1. Ta$_{2}$BaO$_{6}$ [P$\bar{3}$1m, No. 162]: r²SCANh (remark: without LO-TO splitting) maximum zone-center phonon frequency (no LO-TO splitting) 787 cm^-1
2. Bi2SiTe4 [R-3m]: r²SCAN+rVV10 (remark: without LO-TO splitting) maximum zone-center phonon frequency (no LO-TO splitting) 224 cm^-1
3. KIO$_{3}$ [R3c, No. 161]: DFT (r2SCAN) (remark: without LO-TO splitting) maximum zone-center phonon frequency (no LO-TO splitting) 795 cm^-1
4. NbTaBaO$_{6}$ [P$\bar{3}$, No. 147]: r²SCANh (remark: without LO-TO splitting) maximum zone-center phonon frequency (no LO-TO splitting) 802 cm^-1
5. KN$_{3}$H [P1, No. 1]: hybrid DFT (HSE06) (remark: without LO-TO splitting) maximum zone-center phonon frequency (no LO-TO splitting) 3597 cm^-1
6. famatinite-type AlGa$_{3}$As$_{4}$: HSEsol (remark: without LO-TO splitting) maximum zone-center phonon frequency (no LO-TO splitting) 369 cm^-1
7. Bi$_{3}$NaS$_{5}$ [C2/c, No. 15]: r²SCAN+rVV10 (remark: without LO-TO splitting) maximum zone-center phonon frequency (no LO-TO splitting) 273 cm^-1
8. Ca2Zr7O16 [P-1]: DFT (r2SCAN) (remark: without LO-TO splitting) maximum zone-center phonon frequency (no LO-TO splitting) 752 cm^-1
9. Hf$_{4}$Cr$_{3}$Ag$_{2}$Si$_{3}$O$_{24}$ [Pnc2, No. 30]: DFT (r2SCAN) (remark: without LO-TO splitting) maximum zone-center phonon frequency (no LO-TO splitting) 1111 cm^-1
10. Nb$_{3}$ScO$_{6}$ [P6$_{3}$22, No. 182]: r²SCANh (remark: without LO-TO splitting) maximum zone-center phonon frequency (no LO-TO splitting) 726 cm^-1
11. V$_{3}$FeO$_{8}$ [P1, No. 1]: r²SCAN+U (remark: without LO-TO splitting) maximum zone-center phonon frequency (no LO-TO splitting) 806 cm^-1
12. AlLaN$_{2}$ [P2$_{1}$/c, No. 14]: hybrid DFT (HSE06) (remark: without LO-TO splitting) maximum zone-center phonon frequency (no LO-TO splitting) 819 cm^-1
13. Ga$_{2}$SrO$_{4}$ [P2$_{1}$/m, No. 11]: r²SCANh (remark: without LO-TO splitting) maximum zone-center phonon frequency (no LO-TO splitting) 640 cm^-1
14. Na2W2O7 [Pnma]: DFT (r2SCAN) (remark: without LO-TO splitting) maximum zone-center phonon frequency (no LO-TO splitting) 971 cm^-1
15. CrMg$_{3}$Li$_{6}$Ge$_{2}$O$_{12}$ [Pm, No. 6]: r²SCAN+U (remark: without LO-TO splitting) maximum zone-center phonon frequency (no LO-TO splitting) 789 cm^-1
16. Re$_{2}$Rb$_{4}$O$_{9}$ [P2$_{1}$, No. 4]: r²SCAN0 (remark: without LO-TO splitting) maximum zone-center phonon frequency (no LO-TO splitting) 979 cm^-1
17. Ti$_{8}$NiSr$_{18}$O$_{36}$ [Fmmm, No. 69]: DFT (r2SCAN) (remark: without LO-TO splitting) maximum zone-center phonon frequency (no LO-TO splitting) 826 cm^-1
18. Ti$_{2}$Lu$_{2}$La$_{3}$KO$_{12}$ [Pn$\bar{3}$, No. 201]: PBE0 (remark: without LO-TO splitting) maximum zone-center phonon frequency (no LO-TO splitting) 760 cm^-1
19. PaSr$_{2}$P$_{3}$ [Immm, No. 71]: r²SCAN+rVV10 (remark: without LO-TO splitting) maximum zone-center phonon frequency (no LO-TO splitting) 276 cm^-1
20. MnMgNa$_{2}$F$_{6}$ [R3, No. 146]: r²SCAN+U (remark: without LO-TO splitting) maximum zone-center phonon frequency (no LO-TO splitting) 487 cm^-1
21. Sn$_{2}$Ti$_{5}$Cu$_{7}$Na$_{14}$O$_{28}$ [P2/m, No. 10]: r²SCAN+U (remark: without LO-TO splitting) maximum zone-center phonon frequency (no LO-TO splitting) 657 cm^-1
22. Mo$_{8}$ZrO$_{26}$ [P$\bar{1}$, No. 2]: DFT (r2SCAN) (remark: without LO-TO splitting) maximum zone-center phonon frequency (no LO-TO splitting) 1020 cm^-1
23. TiAlLiO$_{4}$ [P4$_{3}$22, No. 95]: r²SCANh (remark: without LO-TO splitting) maximum zone-center phonon frequency (no LO-TO splitting) 732 cm^-1
24. SiO$_{2}$ [Ia$\bar{3}$d, No. 230]: DFT (PBEsol) (remark: without LO-TO splitting) maximum zone-center phonon frequency (no LO-TO splitting) 1188 cm^-1; vs lab value: SiO2 (rutile (stishovite), P42/mnm): highest zone-centre phonon 967 cm⁻¹ (Raman scattering)
25. Hf$_{2}$Mg$_{6}$N$_{6}$ClF [Fm$\bar{3}$m, No. 225]: DFT (r2SCAN) (remark: without LO-TO splitting) maximum zone-center phonon frequency (no LO-TO splitting) 736 cm^-1
26. Ti$_{2}$HfO$_{6}$ [P4$_{2}$/mnm, No. 136]: hybrid DFT (HSE06) (remark: without LO-TO splitting) maximum zone-center phonon frequency (no LO-TO splitting) 823 cm^-1
27. HfO$_{2}$ [P4$_{2}$/nmc, No. 137]: DFT (PBEsol) (remark: without LO-TO splitting) maximum zone-center phonon frequency (no LO-TO splitting) 663 cm^-1; vs lab value: HfO2 (P21/c): highest zone-centre phonon 773 cm⁻¹ (Raman scattering)
28. FeGaF5 [C2/m, monoclinic]: r²SCAN+U (remark: without LO-TO splitting) maximum zone-center phonon frequency (no LO-TO splitting) 658 cm^-1
29. Hf$_{3}$Lu$_{4}$O$_{12}$ [P$\bar{1}$, No. 2]: PBE0 (remark: without LO-TO splitting) maximum zone-center phonon frequency (no LO-TO splitting) 744 cm^-1
30. LaScNb6O12 [P-31m]: r²SCANh (remark: without LO-TO splitting) maximum zone-center phonon frequency (no LO-TO splitting) 723 cm^-1
31. AcAlN2 [P21/c]: hybrid DFT (HSE06) (remark: without LO-TO splitting) maximum zone-center phonon frequency (no LO-TO splitting) 821 cm^-1
32. W$_{3}$Ta$_{2}$OsAl$_{2}$Mg$_{2}$Ba$_{10}$O$_{30}$ [Immm, No. 71]: r²SCAN+U (remark: without LO-TO splitting) maximum zone-center phonon frequency (no LO-TO splitting) 819 cm^-1